Computed values

BaHfSbBi(11-20) surface [R3m] (8.8 Å film) was studied in optB88-vdW, where its CBM depth below vacuum equals 3.6 eV.

chalcopyrite AgGaSe2(110) surface (8.6 Å film) was studied in HSE06@PBE, where its CBM depth below vacuum equals 4.2 eV.

The (110) surface of zinc-blende HfC [F-43m] (3.6 Å film) was studied in PBE, where its CBM depth below vacuum equals 3.2 eV.

Within PBE0+D3(BJ), Hf2N2O(100) surface [C2/m] (11.1 Å film) is found to have a CBM depth below vacuum of 2.0 eV.

Within PBE, a thin film exposing the (11-20) face of ordered Cd0.5Hg0.5Te (about 9 Å thick ({110} on the underlying cubic axes), with S for the outermost Te) is found to have a CBM depth below vacuum of 4.8 eV.

GaP(110) surface (11.7 Å film) was studied in PBEsol+D3(BJ), where its CBM depth below vacuum equals 4.1 eV. Experiment gives it an electron affinity of 3.74 eV ((110) face, photoemission ionisation energy less the band gap).

La3YO6(11-20) surface [P3m1] (5.8 Å film) was studied in PBE, where its CBM depth below vacuum equals 1.2 eV.

Within PBEsol, a two-dimensional crystal of Sn3Te4Se2 is found to have a CBM depth below vacuum of 5.2 eV.